DFT results

- LiGa2AsS2 [I-4m2]: DFT (r2SCAN) volume 20.9 Å³/atom
- Mn4Ir3Ge (manganese iridium germanide) [Pmmm], (111) facet: DFT (r2SCAN) surface energy 1.90 J/m2
- TiGe5 (titanium germanide) [Pmma]: DFT (r2SCAN) volume 19.0 Å³/atom
- Bi3SbTe6 [R-3m]: r²SCAN+rVV10 density 7.30 g/cm³, energy above competing phases -1 meV/atom, cohesive energy 2.78 eV/atom
- MnAs (manganese arsenide) [R-3m]: DFT (r2SCAN) net moment 1.93 μB/atom; vs measured: MnAs (NiAs type, P63/mmc): saturation moment per atom = 1.7 μB (0 K)
- BiRh3S6 (bismuth rhodium sulfide) [Pnma]: r²SCAN+rVV10 density 6.49 g/cm³, energy above competing phases 59 meV/atom, cohesive energy 4.39 eV/atom, states at Fermi level 0.06 per eV per atom
- Ca4MgNiSi2 (calcium magnesium nickel silicide) [I4/mcm]: DFT (r2SCAN) shear modulus 30 GPa, Young's modulus 75 GPa
- K8SrCaW4ReO20(AsO4) [P1]: DFT (r2SCAN) bulk modulus 27 GPa
- SrCa2In2N4 (strontium calcium indium nitride) [P2_1/m]: DFT (r2SCAN) largest atomic moment 0.26 μB, magnetisation 0.00 T, size of the spin polarisation at Fermi level 0.00 %
- Mn-Ni-Cu compound Mn4Ni3Cu9 [P4/mmm]: DFT (r2SCAN) bulk modulus 149 GPa
- Ir-Mn-Sn compound Ir2MnSn [P4/mmm]: DFT (r2SCAN) volume 15.5 Å³/atom
- Ba2LaWO6 (barium lanthanum tungsten oxide) [P2_1/c]: r²SCAN+U bulk modulus 127 GPa
- Ba5SrAuScHf2Ti2O18 [Imm2]: DFT (r2SCAN) net moment 0.00 μB/atom
- Li15PdTe8 [F-43m], double counting: fixed, bands: r2scan, kelvin: 600: r²SCAN+DMFT at 600 K with a fixed double counting magnetic ions' share of the states at the poorer edge of the gap by DMFT, taken as 0 if there is no gap or a wide band sets it 0.00 %
- Ca-Sn compound CaSn2 [C2/m]: r²SCAN+rVV10 energy of formation -0.47 eV/atom
- Ni2C (nickel carbide) [Pbcn]: DFT (r2SCAN) energy of formation 0.17 eV/atom
- FeTa3N6 (iron tantalum nitride) [P1]: DFT (r2SCAN) density 9.16 g/cm³, energy above competing phases 75 meV/atom, cohesive energy 6.70 eV/atom, states at Fermi level 0.08 per eV per atom
- Ir4Ge3 (iridium germanide) [I-43d]: the learned potential PET-MAD, at its own relaxed structure and not DFT's volume in a learned potential, at its own relaxed structure 15.11 Å³ per atom, formation energy in a learned potential, at its own relaxed structures 0.207 eV per atom, energy above rivals in a learned potential, at its own relaxed structures 493 meV per atom
- beta-Ca2SiO4 [P2_1/c]: DFT-LDA volume 11.7 Å³/atom; vs measured: volume = 12.24 Å³/atom (diffraction)
- Y2AlGe2 [Immm]: DFT (r2SCAN) energy of formation -0.82 eV/atom
- As2Se3 [C2/m]: DFT (r2SCAN) volume 25.6 Å³/atom; vs measured: volume = 23.13 Å³/atom (diffraction)
- ZnGaAlAs2S [Imm2]: hybrid DFT (HSE06) calculated least direct gap 1.27 eV, density 4.33 g/cm³, energy above competing phases 50 meV/atom
- LuCr2Zn4 [I4/mmm]: DFT (r2SCAN) shear modulus 69 GPa, Young's modulus 167 GPa
- BaCrMoTe4 [Pnma]: DFT (r2SCAN) calculated least direct gap 0.54 eV